Computed values

C28H22O2S4 in P21/c, at 1.5 GPa | r2SCAN+D3(BJ) (remark: doubtful: two programs disagree under rVV10) | change in volume: -8.851 %
lanthanum cobalt palladium antimonide LaCoPdSb2 in P4/nmm | PBEsol | density of states within about 0.2 eV of the Fermi level: 0.456 states/eV per atom
Pr-Cu-Al compound PrCuAl3 in I4mm | HSE06 | density of states within about 0.2 eV of the Fermi level: 0.226 states/eV per atom | spin polarisation near the Fermi level: -7.33 % | largest spin moment on one atom: 2.025 μB
hexagonal ZnTe in P63mc, uniaxial [11-20] strain of +2%, laterally clamped | r2SCAN | calculated smallest direct gap: 1.714 eV [observed: ZnTe (P63mc): band gap 2.3 eV (nanostructure, micro-photoluminescence of single nanowires at room temperature)]
Fe2Na2OSe2 in I4/mmm, spin-parallel state | GAM | net magnetic moment: 1.14 μB per atom
CoBa2PO6 in Fm-3m, ferromagnetic (111) planes stacked antiferromagnetically | r2SCAN | volume: 11.7 Å³ per atom
Ca4SnGeTe6 in C2/m | DD-r2SCANH | calculated smallest direct gap: 1.677 eV
Mn-Fe-Co-Ni compound MnFeCo2Ni in Fmm2, (001) biaxial strain, ε = -2.4% | PBEsol | lattice constant a: 2.726 Å | lattice constant b: 3.792 Å | lattice constant c: 19.95 Å | density: 9.253 g/cm³ | mean distance to the nearest neighbour: 2.335 Å | shortest distance from Co to its first shell of neighbours: 2.335 Å
Nb-Ru-Mo compound Nb2Ru3Mo4 in P-3m1 | HSE06 | density of states within about 0.2 eV of the Fermi level: 0.661 states/eV per atom
tin sulfide Sn3S in Pmm2, (001) biaxial strain, ε = +2% | r2SCAN | lattice constant a: 4.325 Å | lattice constant b: 5.982 Å | lattice constant c: 4.293 Å | density: 5.805 g/cm³ | mean distance to the nearest neighbour: 2.834 Å | shortest distance from Sn to its first shell of neighbours: 2.677 Å
calcium palladium aluminum germanide CaPdAl2Ge in I4mm | r2SCAN | density of states within about 0.2 eV of the Fermi level: 0.228 states/eV per atom
Cu2NaSbS4 in I-42m | HSE06 | calculated band gap: 1.42 eV
Mg-Sc-Ag compound Mg2ScAg in I4/mmm | PET-OMat-S (machine-learned potential) (remark: without LO-TO splitting) | highest zone-center phonon frequency: 236 cm⁻¹
Ti-Au-Al-Tl compound Ti2Au2AlTl in P-4m2 | RPA@r2SCAN | formation energy: -0.24 eV per atom
Ti-Ta-Co-Al compound TiTaCo2Al4 in Pmm2 | r2SCAN | formation energy: -0.31 eV per atom
Au-Cu compound Au2Cu in Cmmm | EAM (force field) | volume: 14.9 Å³ per atom
ordered Sr0.5Ca0.5YO4 in Cm | MACE-MPA-0 (machine-learned potential) | formation energy: -2.56 eV per atom
nickel selenide NiSe2 in C2/m, (001) biaxial strain, ε = +1.2% | PBEsol+DMFT | calculated band gap: 0.00 eV
silver platinum fluoride Ag2PtF6 in P-3m1, in the K2PtF6 lattice | HSE06@PBE | calculated smallest direct gap: 4.231 eV
lithium lanthanum iron oxide LiLa2FeO6 in R-3, +1.5% [0001] uniaxial strain | PBEsol (remark: not the ground state) | volume: 11.0 Å³ per atom
Pt2Al in P63/mmc | HSE06 | formation energy: -0.98 eV per atom [observed: Pt2Al (Pmma): formation enthalpy -264 kJ/mol (quoted from the de Boer 1988 and Pretorius 1991 compilations)]
MgHg2ZnTe4 in Pmm2, -3% uniaxial strain along [001], other dimensions held | HSE06 | calculated band gap: 1.25 eV
FeCoPt in P63/mmc | PBEsol+DMFT | largest lasting moment of a d shell in the paramagnet: 2.526 μB | largest instantaneous moment of a d shell: 2.764 μB
C18H8S4 in P21/c | SCC-DFTB+LJ (tight binding) | calculated band gap: 2.12 eV